1. La4I9Br3 (Pmm2): r2SCAN+rVV10 mean atomic volume 37.6 Å^3/atom
2. LaMoO4Br (P-1): DFT-r2SCAN mean atomic volume 19.9 Å^3/atom
3. U₄ON₃ (R3̄m, #166): DFT-r2SCAN mean atomic volume 14.7 Å^3/atom
4. Fe2O3·2H2O (C2): r2SCAN+U+rVV10 mean atomic volume 10.5 Å^3/atom
5. CrMnNa₃S₅ (C2/m, #12): DFT-PBE mean atomic volume 18.6 Å^3/atom
6. ZnNiTcO4 (Imm2): r2SCAN+U mean atomic volume 10.8 Å^3/atom
7. NpNaO₄ (C2/m, #12): DFT-r2SCAN mean atomic volume 14.4 Å^3/atom
8. ReSi2N4 (R3m): DFT-r2SCAN mean atomic volume 10.6 Å^3/atom
9. normal spinel TiMg₂O₄: DFT-r2SCAN mean atomic volume 10.5 Å^3/atom
10. Nb₆KSe₈ (P3̄, #147): DFT-r2SCAN mean atomic volume 20.9 Å^3/atom
11. Ba₂CsI₅ (Cmcm, #63): DFT-PBE mean atomic volume 66.2 Å^3/atom
12. RhNi₂LiO₆ (Cm, #8): DFT-r2SCAN mean atomic volume 9.1 Å^3/atom
13. Mn₄NiNa₂Cl₁₃ (P1̄, #2): r2SCAN+U mean atomic volume 23.7 Å^3/atom
14. Ba₂TlBr₅ (I4/mcm, #140): r2SCAN+rVV10 mean atomic volume 34.0 Å^3/atom
15. Ni₉O₁₀ (C2/m, #12): PBE+U mean atomic volume 10.0 Å^3/atom
16. 2H-CuFeO2 (P63/mmc): DFT-PBE mean atomic volume 11.6 Å^3/atom [observed: volume = 11.42 Å³/atom (diffraction)]
17. RbPb2Cl5 (I4/mcm): r2SCAN+rVV10 mean atomic volume 27.8 Å^3/atom
18. BaO₂H₂ (Imm2, #44): r2SCAN+rVV10 mean atomic volume 13.5 Å^3/atom [observed: BaO2H2 (P21/c): volume = 12.65 Å³/atom (50 K, diffraction)]
19. BeCsF₃ (Pnma, #62): r2SCAN+rVV10 mean atomic volume 17.5 Å^3/atom [observed: volume = 18.54 Å³/atom (diffraction)]
20. Cu₃Ba₂K₂F₁₂ (C2/m, #12): DFT-PBE mean atomic volume 15.8 Å^3/atom
21. LiMnOF (P3m1): r2SCAN+U mean atomic volume 12.2 Å^3/atom
22. V₂CuO₆ (I4₁22, #98): r2SCAN+U mean atomic volume 33.4 Å^3/atom
23. Mn₂NaHO₂ (Imm2, #44): DFT-r2SCAN mean atomic volume 13.0 Å^3/atom
24. Rh₂ErSi (Cmcm, #63), spin-unpolarized: DFT-PBE mean atomic volume 17.6 Å^3/atom